{"compound": "NbAu8", "space_group": "I4/mmm", "method": "r²SCAN", "cell volume per atom [Å³/atom]": 17.8}
{"compound": "tetragonal MnNi₆Al", "space_group": "P4/mmm", "lab value": "MnNi6Al (alloy, Pm-3m): saturation moment per atom 0.4662 μB (vibrating sample magnetometer down to 4.2 K)", "method": "r²SCAN", "maximum local magnetic moment [Bohr magnetons]": 3.53, "magnetization [T]": 0.85, "abs(P(EF)) [%]": 22, "energetic preference for ferromagnetism over the lowest-lying alternative ordering [meV per magnetic atom]": 26}
{"compound": "monoclinic TiNb₂C₂", "space_group": "C2/c", "method": "r²SCAN", "K0 [GPa]": 211}
{"compound": "orthorhombic Na₂PdS₂", "space_group": "Cmc2₁", "system": "(011) surface", "method": "r2SCAN+rVV10", "remark": "may be polar", "surface energy γ [J/m^2]": 0.66}